DFT results

Compound, Space group, Case, Method, Remark, Result, observed
Zr3Nb2O10, No. 12, uniaxial [100] strain of -2.4%, DFT (r2SCAN), "doubtful: the average over energy may be far from the value at the Fermi level itself, and can even change the other way", density of states within about 0.4 eV of the Fermi level 0.483 states/eV per atom, -
cinnabar-type mercury(II) telluride, -, "biaxial ε∥ = +0.75%, (0001) plane", PBE+D3, without LO-TO splitting, highest zone-center phonon frequency 174 cm⁻¹, "HgTe (zinc blende, F-43m): highest zone-centre phonon 116 cm⁻¹ (film, 1.5 K, resonant Raman scattering)"
ZnScAlO4, No. 160, -, DFT-PBEsol, -, lowest optical phonon at the zone centre (negative if imaginary) 94.16 cm⁻¹, -
ordered Si0.875Ge0.125, No. 215, "biaxial ε∥ = -1.2%, (001) plane", DFT (r2SCAN), -, "energy relative to the unstrained cell 3.443 meV/atom; mean in-plane stress, positive in tension -2.244 GPa", -
T′-phase praseodymium cuprate, -, "biaxial ε∥ = -0.5%, (001) plane", DFT-PBE, -, net magnetic moment 0.51 μB per atom, -
wurtzite CdSe, P63mc, -, DFT-PBEsol, -, lowest optical phonon at the zone centre (negative if imaginary) 32.67 cm⁻¹, -
body-centered tetragonal elemental tin, No. 139, "biaxial ε∥ = +2.4%, (110) plane", DFT (LDA), -, "density of states within about 0.2 eV of the Fermi level 0.517 states/eV per atom; mean Fermi velocity 15.36 10⁵ m/s; mean in-plane stress, positive in tension 1.112 GPa", -
LiGaSe2, Pna21, -, DFT (LDA), -, mean electron effective mass 0.24 electron masses, -
YScAl2O6, Imm2, -, SevenNet-l3i5 (machine-learned potential), -, formation energy -3.23 eV per atom, -
GeSi2O6, No. 5, uniaxial [100] strain of +2.4%, DFT-PBE, -, lattice constant a 9.022 Å; lattice constant b 4.987 Å; lattice constant c 5.545 Å; density 2.992 g/cm³; mean distance to the nearest neighbour 1.645 Å; shortest distance from Si to its first shell of neighbours 1.628 Å, -
BaSrCa2Sn2, No. 31, shear strain of +3.6% between the [001] and [100] directions, DFT-PBEsol, -, energy relative to the unstrained cell 3.633 meV/atom; shear stress 0.917 GPa, -
scandium orthotantalate (ScTaO4), No. 115, at 2.5 GPa, DFT-PBEsol, -, hole mass (harmonic mean over directions) 1.157 m_e, -
Mg2GeBr6, -, "2D sheet, keeping the Mg2SnBr6 lattice", PW91, -, electron affinity 3.71 eV, -
orthorhombic nickel monogermanide, No. 62, -, AM05, -, density of states within about 0.2 eV of the Fermi level 0.299 states/eV per atom, -
rutile tin(IV) oxide, -, "biaxial ε∥ = +1%, (110) plane", DFT (LDA), without LO-TO splitting, highest zone-center phonon frequency 732 cm⁻¹, "unstrained SnO2 (rutile, P42/mnm): highest zone-centre phonon 776 cm⁻¹ (single crystal, B2g, Raman)"
PbHgZn2Te4, No. 8, -, PET-OMat-S (machine-learned potential), -, lowest optical phonon at the zone centre (negative if imaginary) 17.38 cm⁻¹, -